Calculated properties

According to HSE06, Ba3As2Sb [P-62m] (-3.6% isotropic strain within the (10-10) plane) has a c lattice constant of 6.394 angstrom, a volumetric mass density of 5.119 g cm⁻³, a mean nearest-neighbour (NN) spacing of 2.987 angstrom, a shortest center-to-vertex distance in the As coordination polyhedron of 2.555 angstrom, a maximum first-shell As–neighbour separation r_max of 2.555 angstrom and an out-of-plane strain ε_⊥ for the (10-10) orientation of 3.302 %.

According to r2SCAN+D3(BJ), TiNb2S2Se4 [P3m1] (remark: doubtful: two programs disagree under rev-vdW-DF2) has a c lattice constant of 19.30 angstrom.

According to HSE06, cadmium monosulfide (CdS) [R3m] (uniaxially strained by -3% along [1-100]) has a c lattice constant of 51.23 angstrom, a volumetric mass density of 4.741 g cm⁻³, a mean nearest-neighbour (NN) spacing of 2.537 angstrom, a shortest center-to-vertex distance in the S coordination polyhedron of 2.536 angstrom, a maximum first-shell S–neighbour separation r_max of 2.551 angstrom and a mean transverse strain ε_trans of 1.054 %. As measured, unstrained CdS (greenockite, P63mc) has a density of 4.819 g/cm³.

According to HSE06, Mg2SnS4 [I-42m] (+2.4% isotropic strain within the (100) plane) has a c lattice constant of 10.77 angstrom, a volumetric mass density of 2.699 g cm⁻³, a mean nearest-neighbour (NN) spacing of 2.417 angstrom, a shortest center-to-vertex distance in the S coordination polyhedron of 2.397 angstrom, a maximum first-shell S–neighbour separation r_max of 2.467 angstrom and an out-of-plane strain ε_⊥ for the (100) orientation of -3.010 %. When unstrained Mg2SnS4 (orthorhombic, Pnma) is measured, the density is 3.237 g/cm³ (single crystal, calculated from X-ray cell).

According to r2SCAN, HfZrB4 [P6/mmm] (-1% isotropic strain within the (10-10) plane) has a c lattice constant of 6.963 angstrom, a volumetric mass density of 8.738 g cm⁻³, a mean nearest-neighbour (NN) spacing of 2.041 angstrom, a shortest center-to-vertex distance in the B coordination polyhedron of 1.806 angstrom, a maximum first-shell B–neighbour separation r_max of 1.827 angstrom and an out-of-plane strain ε_⊥ for the (10-10) orientation of 0.310 %.

According to PBEsol, La8P3NS3 [R-3m] (+2% isotropic strain within the (10-10) plane) has a c lattice constant of 20.46 angstrom, a volumetric mass density of 5.402 g cm⁻³, a mean nearest-neighbour (NN) spacing of 2.799 angstrom, a shortest center-to-vertex distance in the S coordination polyhedron of 2.927 angstrom, a maximum first-shell S–neighbour separation r_max of 2.984 angstrom and an out-of-plane strain ε_⊥ for the (10-10) orientation of -1.907 %.

At the r2SCAN+D3(BJ) level, CO2 [P42/mnm] (at 1.5 GPa) shows a c lattice constant of 4.542 angstrom, a volumetric mass density of 1.952 g cm⁻³ and a mean nearest-neighbour (NN) spacing of 1.159 angstrom. As measured, CO2 (solid, Pa-3) at ambient pressure has a density of 1.565 g/cm³ (193 K).

According to r2SCAN, V3Ir2 [P4/mmm] (remark: doubtful) has a c lattice constant of 17.14 angstrom.

According to r2SCAN, KBaGeO3F [P-6m2] (remark: doubtful) has a c lattice constant of 4.866 angstrom and an average nearest-neighbor distance at the 2-coordinate Ba site of 2.433 angstrom.

According to r2SCAN, InAl11O17 [P63/mmc] (+1% isotropic strain within the (10-10) plane) has a c lattice constant of 23.08 angstrom, a volumetric mass density of 3.610 g cm⁻³, a mean nearest-neighbour (NN) spacing of 1.835 angstrom, a shortest center-to-vertex distance in the Al coordination polyhedron of 1.726 angstrom, a maximum first-shell Al–neighbour separation r_max of 2.057 angstrom and an out-of-plane strain ε_⊥ for the (10-10) orientation of -0.583 %. In the lab, unstrained InAl11O17 (beta alumina, P63/mmc) shows a = 5.599, c = 22.9 Å (ideal formula; beta alumina normally has excess cation).

According to r2SCAN, Ti2RuSi2 [P4/mbm] (uniaxially strained by -0.8% along [100]) has a c lattice constant of 3.847 angstrom, a volumetric mass density of 5.794 g cm⁻³, a mean nearest-neighbour (NN) spacing of 2.450 angstrom, a shortest center-to-vertex distance in the Ti coordination polyhedron of 2.560 angstrom, a maximum first-shell Ti–neighbour separation r_max of 3.232 angstrom and a mean transverse strain ε_trans of 0.289 %.

At the r2SCAN level, La3YIn4 [P4/mmm] (uniaxially strained by +4.5% along [100]) shows a c lattice constant of 15.47 angstrom, a volumetric mass density of 6.703 g cm⁻³, a mean nearest-neighbour (NN) spacing of 3.362 angstrom, a shortest center-to-vertex distance in the In coordination polyhedron of 3.262 angstrom, a maximum first-shell In–neighbour separation r_max of 4.056 angstrom and a mean transverse strain ε_trans of -2.052 %.

At the HSE06 level, chalcopyrite CuBS2 (+0.8% isotropic strain within the (100) plane) shows a c lattice constant of 9.020 angstrom, a volumetric mass density of 4.037 g cm⁻³, a mean nearest-neighbour (NN) spacing of 2.030 angstrom, a shortest center-to-vertex distance in the S coordination polyhedron of 1.940 angstrom, a maximum first-shell S–neighbour separation r_max of 1.946 angstrom and an out-of-plane strain ε_⊥ for the (100) orientation of -0.761 %. Experiment gives unstrained CuBS2 (I-42d) a = 5.044, c = 8.947 Å (powder X-ray diffraction).

At the r2SCAN level, Mo2GaC MAX phase [P63/mmc] (uniaxially strained by -0.75% along [11-20]) shows a c lattice constant of 13.14 angstrom, a volumetric mass density of 8.587 g cm⁻³, a mean nearest-neighbour (NN) spacing of 2.272 angstrom, a shortest center-to-vertex distance in the Ga coordination polyhedron of 2.748 angstrom, a maximum first-shell Ga–neighbour separation r_max of 3.055 angstrom and a mean transverse strain ε_trans of 0.203 %. In experiments on unstrained Mo2GaC (P63/mmc), a = 3.01, c = 13.18 Å (powder) and the density is 8.79 g/cm³ (theoretical density from lattice parameters).

At the r2SCAN level, La4Pb2O [I4/mmm] (-1.2% uniaxial strain along [100]) shows a c lattice constant of 18.14 angstrom, a volumetric mass density of 7.719 g cm⁻³, a mean nearest-neighbour (NN) spacing of 2.900 angstrom, a shortest center-to-vertex distance in the La coordination polyhedron of 2.402 angstrom, a maximum first-shell La–neighbour separation r_max of 4.022 angstrom and a mean transverse strain ε_trans of 0.459 %.

At the r2SCAN level, Sc3Rh2Pt [P4/mmm] (-1% isotropic strain within the (001) plane) (remark: doubtful: the k-mesh, or the interpolation on it, may be too coarse) shows a c lattice constant of 9.842 angstrom, a volumetric mass density of 8.848 g cm⁻³, a shortest center-to-vertex distance in the Rh coordination polyhedron of 2.782 angstrom, a maximum first-shell Rh–neighbour separation r_max of 2.787 angstrom and an out-of-plane strain ε_⊥ for the (001) orientation of 0.866 %.